DFT results

When unstrained Li8GeO6 (P63cm) is measured, a = 5.501, c = 10.722 Å (diffraction). Within PBEsol, Li8GeO6 (P63cm) (+0.5% uniaxial strain along [1-100]) is found to have an a-axis length of 5.500 Å, a length of lattice vector c of 10.69 Å, a density of 2.666 g/cc, a mean nearest-neighbour (NN) spacing of 1.882 Å, a minimum first-shell distance around Ge of 1.760 Å and a longest Ge bond length in the first coordination shell of 1.804 Å.

Ge3Si3N8 (C2) (-4.5% uniaxial strain along [001]) was studied in PBEsol, where its a-axis length equals 9.272 Å, its unit cell dimension b equals 6.761 Å, its length of lattice vector c equals 6.306 Å, its density equals 4.728 g/cc, its mean nearest-neighbour (NN) spacing equals 1.761 Å and its minimum first-shell distance around N equals 1.728 Å.

tetragonal As2Ga4PSb (P-42m) was studied in PBE, where its a-axis length equals 5.818 Å, its length of lattice vector c equals 5.796 Å, its density equals 4.921 g/cc and its mean nearest-neighbour (NN) spacing equals 2.478 Å.

K2NiF4-type O4Sr2Zr (under biaxial strain of -4.5% in the (001) plane) was studied in r2SCAN, where its a-axis length equals 3.937 Å, its length of lattice vector c equals 13.16 Å, its density equals 5.378 g/cc, its mean nearest-neighbour (NN) spacing equals 2.159 Å, its minimum first-shell distance around Zr equals 1.969 Å and its longest Zr bond length in the first coordination shell equals 2.162 Å.

hexagonal HgS2Zn (P63mc) (+1.6% uniaxial strain parallel to [11-20]) was studied in r2SCAN, where its a-axis length equals 3.962 Å, its length of lattice vector c equals 13.22 Å, its density equals 6.030 g/cc, its mean nearest-neighbour (NN) spacing equals 2.389 Å, its minimum first-shell distance around Zn equals 2.321 Å and its longest Zn bond length in the first coordination shell equals 2.409 Å.

Within PBE, orthorhombic BiGaNi2 (Pmn21) (+0.75% uniaxial strain parallel to [001]) is found to have an a-axis length of 4.043 Å, a unit cell dimension b of 6.213 Å, a length of lattice vector c of 5.210 Å, a density of 10.05 g/cc, a mean nearest-neighbour (NN) spacing of 2.540 Å and a minimum first-shell distance around Bi of 2.760 Å.

Within PBE, tetragonal Mn2N2Ni3Pd3 (P4mm) (+0.8% uniaxial strain parallel to [001]) is found to have an a-axis length of 3.995 Å, a length of lattice vector c of 7.974 Å, a density of 8.262 g/cc, a mean nearest-neighbour (NN) spacing of 2.106 Å, a minimum first-shell distance around N of 1.843 Å and a longest N bond length in the first coordination shell of 2.178 Å.

Within PBEsol, rhombohedral Al3GaO6 (R3) (at a pressure of 8 GPa) is found to have an a-axis length of 4.785 Å, a length of lattice vector c of 12.97 Å, a density of 4.780 g/cc, a mean nearest-neighbour (NN) spacing of 1.853 Å, a minimum first-shell distance around O of 1.847 Å and a longest O bond length in the first coordination shell of 2.074 Å.

When LiLa2RuO6 (P21/c) is measured, a = 5.556, b = 5.598 Å (powder, 300 K, neutron diffraction, on the paper's own axes). LiLa2RuO6 (P21/c) (-0.75% biaxial strain in the (010) plane) was studied in PBE, where its a-axis length equals 5.522 Å, its unit cell dimension b equals 5.838 Å, its length of lattice vector c equals 9.553 Å, its density equals 6.356 g/cc, its mean nearest-neighbour (NN) spacing equals 2.069 Å and its minimum first-shell distance around Ru equals 1.965 Å.

In the lab, Al2Ru (Fddd) at ambient pressure shows a density of 6.206 g/cm³ (X-ray). Within PBE, tetragonal Al2Ru (I4/mmm) (at a pressure of 12 GPa) is found to have an a-axis length of 3.086 Å, a length of lattice vector c of 8.289 Å, a density of 6.521 g/cc, a mean nearest-neighbour (NN) spacing of 2.556 Å, a minimum first-shell distance around Al of 2.556 Å and a longest Al bond length in the first coordination shell of 3.086 Å.

hexagonal Ru3SiSnY (P-6m2) (under biaxial strain of +2.4% in the (0001) plane) was studied in PBE, where its a-axis length equals 5.806 Å, its length of lattice vector c equals 3.824 Å, its density equals 8.017 g/cc, its mean nearest-neighbour (NN) spacing equals 2.641 Å, its minimum first-shell distance around Ru equals 2.469 Å and its longest Ru bond length in the first coordination shell equals 3.101 Å.

Within PBE, monoclinic Ge2O12SiSn3 (P2) is found to have an a-axis length of 5.219 Å, a unit cell dimension b of 5.882 Å, a length of lattice vector c of 9.948 Å, a density of 3.926 g/cc, a mean nearest-neighbour (NN) spacing of 1.778 Å and a conventional unit-cell parameter β of 92.69 degrees.